DFT results

HgCdSe2 (space group Pmc2_1, no. 26) by PBEsol → formation energy per atom -0.38 eV/atom
RbCsPdC2 (space group P3m1, no. 156) by LDA → calculated minimum direct band gap 1.627 eV
Sr2PtI (space group P2_1/m, no. 11) by HSE12 → calculated band gap 0.00 eV
HgZn2SeTe2 (space group Imm2, no. 44), +0.5% uniaxial strain parallel to [010] by PBEsol (remark: without LO-TO splitting) → maximum zone-center phonon frequency (no LO-TO splitting) 193 cm^-1
zinc oxide (space group P3m1, no. 156), -1.2% equibiaxial strain in (0001) by PET-OMat-S (machine-learned potential) → average volume per atom 12.2 Å3/atom [observed: unstrained ZnO (P63mc): volume = 11.90 Å³/atom (293 K, diffraction)]
La2Ru2GeSi (space group P4mm, no. 99), external pressure of 8 GPa by PET-OMAD-S (machine-learned potential) (remark: without LO-TO splitting) → maximum zone-center phonon frequency (no LO-TO splitting) 370 cm^-1
WTiSe3Te (space group P3m1), -4.5% biaxial strain in the (0001) plane by rVV10 → N(E) within ~0.4 eV of E_F 0.449 states/eV per atom, E(ε) − E(0) 41.82 meV/atom, average in-plane stress (tensile positive) -6.625 GPa
MgZn4Te5 (space group I-4m2, no. 119) by PBEsol → elastic Debye temperature θ_D 212.0 K
cubic distrontium silicide, -0.8% equibiaxial strain in (001) by CHGNet 0.3.0 (machine-learned potential) → E(ε) − E(0) 0.874 meV/atom, average in-plane stress (tensile positive) -0.463 GPa
InAlPb2 (space group P4/mmm) by HSE06 (remark: doubtful: it relaxed to a cell whose proportions differ from the given one's by over 8%) → formation energy per atom 0.12 eV/atom
BaMg2Zn2 (space group I4/mmm, no. 139) by HSE06 (remark: doubtful: it includes the strain energy of another functional's geometry) → formation energy per atom -0.14 eV/atom
In5P2Sb3 (space group I-4m2, no. 119) by HSEsol → calculated minimum direct band gap 0.384 eV, hole effective mass (harmonic mean over directions) 0.077 mₑ